| compound | symmetry | system | theory | remark | result | experimental value |
|---|---|---|---|---|---|---|
| PtS2 | P-3m1, #164 | 2D slab, 2-layer-thick film | HSE06 hybrid DFT | - | EA 4.6 eV | - |
| zinc-blende CdTe | - | - | SevenNet-l3i5 (machine-learned potential) | - | average volume per atom 36 Å³/atom | volume 34.01 Å³/atom (diffraction) |
| Ti2CuAl | Pmmm, #47 | - | r2SCAN meta-GGA | - | DOS within ~0.2 eV of EF 0.874 states/eV per atom; average band velocity magnitude at EF 3.296 10⁵ m/s | - |
| Ti2Mo2CN | Imm2, #44 | (100)-oriented surface, thickness t = 6.3 Å | PET-OMat-S (machine-learned potential) | - | surface energy σ 1.9 J m-2 | - |
| Co3V2Si4 | P-3m1 | neutral Co vacancy (next to 8 Si), 36-atom cell, from the pure elements | r2SCAN meta-GGA | doubtful: it includes the strain energy of another functional's geometry | defect formation enthalpy ΔHf 2.7 eV | - |
| ordered Mg0.5Zn0.5O | R3m, #160 | (11-20)-oriented surface, thickness t = 9.8 Å | HSEsol | - | valence band maximum below the vacuum level 6.8 eV | - |
| α-TiNBr | Pmmn | - | DFT-LDA | - | average volume per atom 17 Å³/atom | volume 18.26 Å³/atom (diffraction) |
| TiSiC2 | P63mc | (10-10) surface, 8.4 Å film | DFT-LDA | - | valence band maximum below the vacuum level 5.2 eV | - |
| α-Co | - | (0001)-oriented surface, thickness t = 18.1 Å | DFT (PBE) | - | average nearest-neighbor distance 2.446 Å; film thickness (nucleus to nucleus) 16.02 Å; minimum nearest-neighbour distance 2.423 Å | - |
| Pd5AlI2 | - | tellurium incorporated on the iodine sublattice (Te_I) in a sheet, 1 in every 8 substituted | DFT (PBEsol) | - | lattice constant a 4.018 Å; z_max − z_min of the atomic positions 7.218 Å; mean dopant-site bond length (CN = 4) 2.611 Å; ΔA_atom/A_atom -0.354 % | - |
| rhombohedral Sb2Te3 | - | magnesium incorporated on the antimony sublattice (Mg_Sb), 1 in every 14 substituted | rev-vdW-DF2 | doubtful | substitutional energy -1.3 eV | - |
| LiNbO3 | - | (0001) thin film, thickness ≈ 9 Å | PW91 | - | EA 2.9 eV | - |
| ordered Na0.5Li1.5S | Fd-3m, #227 | neutral oxygen interstitial (O_i), 24 atoms per supercell | revTPSS | - | total magnetization of the cell 2 μB; largest local magnetic moment (spin contribution) 0.350 μB | - |
| ordered Hf0.5Zr0.25Ti0.25O2 | Pmm2, #25 | - | DFT (PBEsol) | doubtful: it includes the strain energy of another functional's geometry | E_form -3.3 eV per atom | - |
| SnCuO2 | P4mm, #99 | - | r2SCAN+D3(BJ) | - | average volume per atom 16 Å³/atom | - |
| MgCdZn4O6 | P3, #143 | - | DFT (PBEsol) | - | average volume per atom 12 Å³/atom | - |
| ordered Sn0.25Si0.75 | C2/m, #12 | (100)-oriented surface, H-capped slab of thickness 6.6 Å | LAK | - | EA 3.2 eV | - |
| ordered In0.25Ga0.75Te0.5Se0.5 | P3m1, #156 | neutral gallium antisite on the tellurium site (Ga_Te) (next to 3 Ga), 32-atom supercell, elemental reference states | PBE+D3(BJ) | - | defect formation enthalpy ΔHf 2.0 eV | - |
| ordered Hf0.5Zr0.5C | R-3m, #166 | - | DFT-LDA | - | DOS within ~0.2 eV of EF 0.150 states/eV per atom; average band velocity magnitude at EF 5.909 10⁵ m/s | - |
| ordered PbSe0.125S0.875 | - | 2D slab | DFT (PBEsol) | - | average electron effective mass 0.14 mₑ | - |
| wurtzite ZnS | - | - | PBE0@PBE | - | computed smallest valence-to-conduction band gap at the same k-point 3.958 eV | band gap 3.91 eV (2H, 2 K, gap at Gamma) |
| CoIrPt4Ni2Si8 | Cm, #8 | - | PW91 | doubtful: it includes the strain energy of another functional's geometry | E_form -0.6 eV per atom | - |
| SrAgSF | P4/nmm | - | DFT (PBEsol) | - | computed smallest valence-to-conduction band gap at the same k-point 1.194 eV | - |
| KY2AgO4 | C2/m, #12 | (010)-oriented surface, thickness t = 3.4 Å | DFT (PBEsol) | - | EA 1.7 eV | - |
| BAs | P63/mmc, #194 | 2D slab, 3-layer-thick film | HSE03 | - | valence band maximum below the vacuum level 5.2 eV | - |
| 6R-TaS2 | R3m, #160 | 2D slab, 3-layer-thick film | DFT (PBE) | - | WF 5.9 eV | TaS2 (P63/mmc): work function 5.6 eV |
| Sr2NBr | R-3m, #166 | carbon incorporated on the nitrogen sublattice (C_N), 1 in every 7 substituted | PBEsol+D3(BJ) | - | total magnetization of the cell 0.999 μB; largest local magnetic moment (spin contribution) 0.314 μB | - |
| NiRuAl2 | P4/mmm | - | DFT (PBEsol) | - | DOS within ~0.4 eV of EF 0.269 states/eV per atom; maximum phonon frequency at Γ (simulation cell) 410.5 cm-1 | - |
| MnCo | P4/mmm, #123 | - | MEAM (force field) | - | bulk modulus B 176 GPa | - |
| LaCuGe | P63/mmc | (11-20) surface, 8.6 Å film | DFT (PBEsol) | doubtful | DOS within ~0.2 eV of EF 0.478 states/eV per atom | - |
| PtTe2 | P-3m1 | Sb substituting for Te, 16.7% Sb | DFT-LDA | - | DOS within ~0.4 eV of EF 0.302 states/eV per atom | - |
| NbWS2Se2 | P-6m2, #187 | neutral tungsten antisite on the niobium site (W_Nb), 24-atom supercell, elemental reference states | PBE+D3(BJ) | - | defect formation enthalpy ΔHf 0.7 eV | - |